First-principles data

Calculations on Ga3AlO6 (No. 8) ((001) in-plane biaxial strain of +3%) with PBEsol yield a volume of 10.7 Å³/atom.
Calculations on Hf2GeSn (No. 160) with WC yield a volume of 21.9 Å³/atom.
With PET-OMAD-S (machine-learned potential), we obtain for TaN (P63/mmc) a volume of 10.6 Å³/atom. In experiments on TaN (P63/mmc), the volume is 9.89 Å³/atom (diffraction).
With MACE-MPA-0 (machine-learned potential), we obtain for BaSrZr2O6 (No. 44) a volume of 14.9 Å³/atom.
With PBEsol, we obtain for MgZnSe2 (P3m1) (P3m1 order with 12% unlike pairs) a volume of 24.8 Å³/atom.
Calculations on BaMnSb2 (I-4m2) (at 8 GPa) with PBEsol yield a volume of 25.1 Å³/atom. As measured, BaMnSb2 (I4/mmm) at ambient pressure has a volume of 31.22 Å³/atom (diffraction).
Calculations on AgCu2In (No. 216) with PET-OMat-S (machine-learned potential) yield a volume of 15.9 Å³/atom.
Calculations on LaCeH6 (R-3m) with MACE-MPA-0 (machine-learned potential) yield a volume of 10.3 Å³/atom.
Calculations on Cd2Zn2Se2TeS (No. 143) with PBEsol yield a volume of 25.5 Å³/atom.
With MACE-MPA-0 (machine-learned potential), we obtain for Sr2Pd2Mg (No. 15) a volume of 26.4 Å³/atom.
With PET-OMat-S (machine-learned potential), we obtain for ZrSi2C3 (I-4m2) a volume of 12.4 Å³/atom.
With PBE, we obtain for GaAl4As5 (I-4) a volume of 23.6 Å³/atom.